crystal & space group & expt. & method & bulk elastic modulus [GPa] \\
\hline
Sr3Au4 & Immm & - & r²SCAN & 48 \\
Ir$_2$BaAs$_2$ & I4/mmm, tetragonal & - & r²SCAN & 96 \\
Bi$_2$CaBa$_2$ & Ibam, orthorhombic & - & r²SCAN+rVV10 & 27 \\
ZnAl$_2$Te$_4$ (zinc aluminum telluride) & P$\bar{4}$2m, tetragonal & - & r²SCAN+rVV10 & 41 \\
Rh2MnPb & Fm-3m & - & r²SCAN & 168 \\
Al$_3$Zr$_2$C$_4$ & P6$_3$/mmc, hexagonal & Al3Zr2C4 (P63mc): bulk modulus 195 GPa (ceramic) & r²SCAN & 201 \\
ordered Mg$_{0.25}$Zn$_{0.75}$F$_2$ & Cm, monoclinic & - & r²SCAN & 90 \\
EuIr4In2Ge4 & I-42m & - & r²SCAN & 149 \\
ULi$_3$O$_4$ & I4/mmm, tetragonal & - & r²SCAN+U & 104 \\
PdMn$_3$P$_2$ & Pmc2$_1$, orthorhombic & - & r²SCAN & 96 \\
NH$_5$VO$_6$P & Pca2$_1$, orthorhombic & - & r²SCAN+rVV10 & 38 \\
Zn$_2$AgSr & R3m, rhombohedral & - & r²SCAN & 46 \\
InPtPdSc & F$\bar{4}$3m, cubic & - & r²SCAN & 146 \\
In$_3$RhMgLa & Pmma, orthorhombic & - & r²SCAN & 75 \\
Eu$_2$PBr & R$\bar{3}$m, rhombohedral & - & r²SCAN+rVV10 & 38 \\
Zn$_2$CaP$_2$ & P$\bar{3}$m1, trigonal & - & r²SCAN & 74 \\
Zr$_4$GeC$_2$S & P$\bar{6}$m2, hexagonal & - & r²SCAN & 160 \\
Ge$_2$S$_3$ & Pnma, orthorhombic & - & r²SCAN+rVV10 & 30 \\
Al$_2$ZnAu$_4$La & R$\bar{3}$m, rhombohedral & - & r²SCAN & 107 \\
MnPSe$_3$ (manganese phosphorus triselenide) & C2/m, monoclinic & MnPSe3 (R-3): bulk modulus 35 GPa (powder, high-pressure XRD equation of state) & r²SCAN+rVV10 & 29 \\
RhPt3Zn & Cmcm & - & r²SCAN & 241 \\
Ni$_3$Sc$_4$Si & Pmm2, orthorhombic & - & r²SCAN & 100 \\
Pt$_3$Co$_2$Fe$_3$ & Immm, orthorhombic & - & r²SCAN & 211 \\
CaTiSbP$_3$O$_{12}$ & R3c, rhombohedral & - & r²SCAN & 84 \\
AgRhMg$_4$ & P4/mmm, tetragonal & - & r²SCAN & 67 \\
Al$_2$Ag$_2$Se$_3$S & C2, monoclinic & - & r²SCAN & 57 \\
wurtzite-kesterite copper zinc silicon sulfide & - & - & r²SCAN & 86 \\
Ti3Zn4Ga2 & C2/m & - & r²SCAN & 122 \\
PdCa$_2$Ge$_3$ & P6/mmm, hexagonal & - & r²SCAN & 66 \\
CdMoTeO$_6$ (cadmium telluromolybdate) & P$\bar{4}$2$_1$m, tetragonal & - & r²SCAN+rVV10 & 68 \\
Rh$_2$CoSe$_4$ & C2/m, monoclinic & - & r²SCAN & 84 \\
η-Cu$_3$Ti$_3$O & - & - & r²SCAN & 167 \\